With r²SCANh, we obtain for Cu4TiS4 (I-42m, no. 121) a formation enthalpy of -0.78 eV atom⁻¹.

Calculations on CsNaSiF6 (P4/nmm, no. 129) with r2SCAN yield a formation enthalpy of -3.33 eV atom⁻¹.

With r²SCAN+rVV10, we obtain for LuAsO3 (R-3) a formation enthalpy of -2.53 eV atom⁻¹.

With r2SCAN, we obtain for KC2N3 (Cm, no. 8) a formation enthalpy of -0.24 eV atom⁻¹.

With r²SCAN+rVV10, we obtain for MnOF2·2H2O (C2/m, no. 12) a formation enthalpy of -1.61 eV atom⁻¹.

With r²SCAN+D4, we obtain for NO3Cl (P21/m) a formation enthalpy of -0.10 eV atom⁻¹.

With PBE, we obtain for Li2VSiO5 (P4/nmm) a formation enthalpy of -2.48 eV atom⁻¹.

Calculations on La2Y2N2S3 (C2/m) with PBE yield a formation enthalpy of -1.94 eV atom⁻¹.

With r2SCAN, we obtain for Ba3Nb2O8 (C2) a formation enthalpy of -3.16 eV atom⁻¹.

Calculations on LiCuGe (Fmmm) with r2SCAN yield a formation enthalpy of -0.19 eV atom⁻¹.

With r2SCAN, we obtain for Hf(AsO4)Cl (C2/m) a formation enthalpy of -2.26 eV atom⁻¹.

With r²SCAN+rVV10, we obtain for TlInSe2 (I-4m2, no. 119) a formation enthalpy of -0.63 eV atom⁻¹.

Calculations on Gd2Zn2O2S3 (I-4m2, no. 119) with PBE yield a formation enthalpy of -2.04 eV atom⁻¹.

Calculations on Cd2MnS3 (Cm, no. 8) with r2SCAN yield a formation enthalpy of -0.90 eV atom⁻¹.

Calculations on SbO2F (Cmc21, no. 36) with r²SCAN+rVV10 yield a formation enthalpy of -1.76 eV atom⁻¹.

Calculations on SrTa2O3(BO3)2 (R32, no. 155) with r2SCAN yield a formation enthalpy of -3.03 eV atom⁻¹.

With r²SCAN+rVV10, we obtain for Ga(OH)3 (R3c, no. 161) a formation enthalpy of -1.46 eV atom⁻¹. In the lab, Ga(OH)3 (phase not stated) shows a formation enthalpy of -964.4 kJ/mol (298 K).

Calculations on TaNi2 (Fd-3m, no. 227) (spin-paired calculation) with r2SCAN yield a formation enthalpy of -0.22 eV atom⁻¹.

With r²SCAN+rVV10, we obtain for Mn2OsO3(OH)3 (P63cm, no. 185) a formation enthalpy of -1.39 eV atom⁻¹.

Calculations on KNi5Sb2 (R-3m) with r²SCAN+rVV10 yield a formation enthalpy of -0.16 eV atom⁻¹.

With r²SCAN+rVV10, we obtain for C6H16NBr (P21) a formation enthalpy of -0.26 eV atom⁻¹.

With HSE06, we obtain for LiCd2InTe4 (I-42m, no. 121) a formation enthalpy of -0.68 eV atom⁻¹.

Calculations on LiEu2GaSn2 (P3m1) with r²SCAN+rVV10 yield a formation enthalpy of -0.67 eV atom⁻¹.

With r2SCAN, we obtain for SrTiO3 (R3m) a formation enthalpy of -3.45 eV atom⁻¹. Experimentally, SrTiO3 (perovskite, Pm-3m) has a formation enthalpy of -1653 kJ/mol (galvanic cell measurements).

Calculations on Cu9O8 (Pmmm) with r2SCAN yield a formation enthalpy of -0.69 eV atom⁻¹.

Calculations on Ca3CoNi8 (R-3m, no. 166) with r2SCAN yield a formation enthalpy of -0.06 eV atom⁻¹.

Calculations on Ba2CuPdO4 (Amm2, no. 38) with r²SCAN+rVV10 yield a formation enthalpy of -1.85 eV atom⁻¹.

Calculations on CaPt3S4 (Pm-3n, no. 223) with r2SCAN yield a formation enthalpy of -0.95 eV atom⁻¹.

Calculations on CaSiF6 (R-3) with r2SCAN yield a formation enthalpy of -3.77 eV atom⁻¹. In experiments on CaSiF6 (tetragonal), the formation enthalpy is -2824 kJ/mol (298.15 K).

With r²SCAN+rVV10, we obtain for Li5Tl3Br12 (P1, no. 1) a formation enthalpy of -1.17 eV atom⁻¹.

Calculations on perovskite BiInO3 (Pna21, no. 33) with HSE06+D3 yield a formation enthalpy of -1.42 eV atom⁻¹.

With r²SCAN+rVV10, we obtain for Cs4CdSb2Cl12 (R-3m) a formation enthalpy of -1.76 eV atom⁻¹.